DFT results

RPBE gives CoSb3 skutterudite a longitudinal sound speed cl of 4.57 km/s, a transverse sound velocity of 2.75 km/s and a Debye temperature TD of 312 K. In experiments on it, the longitudinal speed of sound is 4623 m/s, or 4.623 km/s, the transverse speed of sound is 2.64 km/s and the Debye temperature is 307 K (skutterudite, 298 K, from elastic constants, 99.5% dense).
MS2 predicts that LiCa3OsO6 (R-3c, #167) has a longitudinal sound speed cl of 6.12 km/s, a transverse sound velocity of 3.45 km/s and a Debye temperature TD of 498 K.
rev-vdW-DF2 gives stage-1 RbC8 a longitudinal sound speed cl of 8.78 km/s, a transverse sound velocity of 5.28 km/s and a Debye temperature TD of 343 K. Experiment gives RbC8 (Fddd) a Debye temperature of 361.9 K (calorimetric, low-temperature calorimetry).
revPBE+D3 predicts that hexagonal WC (P-6m2, #187) has a longitudinal sound speed cl of 7.14 km/s, a transverse sound velocity of 4.36 km/s and a Debye temperature TD of 658 K. When it is measured, the longitudinal speed of sound is 7.04 km/s (ceramic, hot-pressed, 2.8 wt% W2C, about 1% porosity), the transverse speed of sound is 4.4 km/s (ceramic, 98.5% dense, sound velocity measurement) and the Debye temperature is 621 K (calorimetric, per gram-atom basis, average or preferred value, low-temperature heat capacity).
GGA-PBE gives ZrSiS (P4/nmm, #129) a longitudinal sound speed cl of 7.06 km/s, a transverse sound velocity of 4.24 km/s and a Debye temperature TD of 538 K.
vdW-DF2 predicts that ε-FeSi has a longitudinal sound speed cl of 7.32 km/s, a transverse sound velocity of 4.36 km/s and a Debye temperature TD of 632 K. Experimentally, it has a Debye temperature of 515 K (calorimetric).
vdW-DF3-opt2 gives Magnéli phase V4O7 a longitudinal sound speed cl of 8.33 km/s, a transverse sound velocity of 4.32 km/s and a Debye temperature TD of 666 K. When it is measured, the Debye temperature is 729 K.
optB88-vdW predicts that cubic KTaO3 has a longitudinal sound speed cl of 7.28 km/s, a transverse sound velocity of 4.29 km/s and a Debye temperature TD of 598 K. When it is measured, the Debye temperature is 594 K (cubic perovskite, from elastic constants).
revPBE+D3 gives EuRu4Sb12 (Im-3, #204) a longitudinal sound speed cl of 4.53 km/s, a transverse sound velocity of 2.43 km/s and a Debye temperature TD of 281 K. Measurements on it find a Debye temperature of 262 K (filled skutterudite, single crystal, calorimetric, with separate Einstein mode).
LAK gives Ba (Im-3m) a longitudinal sound speed cl of 2.23 km/s, a transverse sound velocity of 1.27 km/s and a Debye temperature TD of 100 K. When it is measured, the longitudinal speed of sound is 2080 m/s, or 2.08 km/s (295 K), the transverse speed of sound is 1160 m/s, or 1.16 km/s (295 K) and the Debye temperature is 110 K (bcc).
SCAN gives Mn3Sn (P63/mmc, #194) a longitudinal sound speed cl of 3.85 km/s, a transverse sound velocity of 2.55 km/s and a Debye temperature TD of 330 K.
PBE+D3 gives spinel CuRh2S4 (Fd-3m, #227) a longitudinal sound speed cl of 5.42 km/s, a transverse sound velocity of 2.43 km/s and a Debye temperature TD of 320 K.
AM05 predicts that Ce3Pd3Bi4 (I-43d, #220) has a longitudinal sound speed cl of 3.57 km/s, a transverse sound velocity of 1.90 km/s and a Debye temperature TD of 218 K.
vdW-DF3-opt2 gives B2 HfRh a longitudinal sound speed cl of 4.03 km/s, a transverse sound velocity of 1.31 km/s and a Debye temperature TD of 160 K. Measurements on HfRh (phase not stated) find a Debye temperature of 270 K (calorimetric, annealed 3 h at 1600 °C, low-temperature specific heat).
revTPSS predicts that hexagonal close-packed Tc has a longitudinal sound speed cl of 6.75 km/s, a transverse sound velocity of 3.60 km/s and a Debye temperature TD of 495 K. Measurements on it find a longitudinal speed of sound of 6220 m/s, or 6.22 km/s (hcp, polycrystal, 298 K), a transverse speed of sound of 3270 m/s, or 3.27 km/s (hcp, polycrystal, 298 K) and a Debye temperature of 411 K (A3).
rVV10 predicts that body-centered cubic V has a longitudinal sound speed cl of 6.16 km/s, a transverse sound velocity of 2.49 km/s and a Debye temperature TD of 349 K. In experiments on it, the longitudinal speed of sound is 6023 m/s (293 K), the transverse speed of sound is 2.8 km/s and the Debye temperature is 383 K (A2).
PBE+D3 gives CuV2S4 (Fd-3m, #227) a longitudinal sound speed cl of 5.86 km/s, a transverse sound velocity of 2.81 km/s and a Debye temperature TD of 371 K.
OFR2 predicts that heazlewoodite (Ni3S2) has a longitudinal sound speed cl of 6.03 km/s, a transverse sound velocity of 3.17 km/s and a Debye temperature TD of 447 K.
vdW-DF3-opt2 predicts that cubic perovskite BaIrO3 has a longitudinal sound speed cl of 5.32 km/s, a transverse sound velocity of 2.72 km/s and a Debye temperature TD of 385 K. Experiment gives BaIrO3 (3C) a Debye temperature of 335 K (calorimetric, low-temperature specific heat).
LDA gives pyrite FeS2 (Pa-3, #205) a longitudinal sound speed cl of 8.74 km/s, a transverse sound velocity of 5.48 km/s and a Debye temperature TD of 773 K. As measured, it has a longitudinal speed of sound of 7.9 km/s (pyrite, mean value for mineral), a transverse speed of sound of 5.18 km/s (pyrite) and a Debye temperature of 645 K (pyrite, calorimetric).
LDA gives GaP a longitudinal sound speed cl of 6.21 km/s, a transverse sound velocity of 3.62 km/s and a Debye temperature TD of 441 K. When it is measured, the longitudinal speed of sound is 6.32 km/s (298 K), the transverse speed of sound is 3.75 km/s and the Debye temperature is 445 K (zincblende).
r2SCAN+rVV10 predicts that Yb (Fm-3m, #225) has a longitudinal sound speed cl of 2.11 km/s, a transverse sound velocity of 1.17 km/s and a Debye temperature TD of 105 K. Experimentally, Yb (fcc, Fm-3m) has a longitudinal speed of sound of 1820 m/s. Experimentally, Yb (α, P63/mmc) has a Debye temperature of 118 K (from elastic constants, value at 0 K).
r2SCAN+D4 predicts that 3C-SiC (F-43m, #216) has a longitudinal sound speed cl of 12.4 km/s, a transverse sound velocity of 7.94 km/s and a Debye temperature TD of 1184 K. Measurements on it find a longitudinal speed of sound of 11.2 km/s (cubic) and a Debye temperature of 1200 K (3C, quoted as acoustic-phonon Debye temperature, approximate). Measurements on SiC (phase not stated) find a transverse speed of sound of 7485 m/s (ceramic).
BLYP predicts that LiYF4 (I41/a) has a longitudinal sound speed cl of 5.63 km/s, a transverse sound velocity of 2.96 km/s and a Debye temperature TD of 421 K.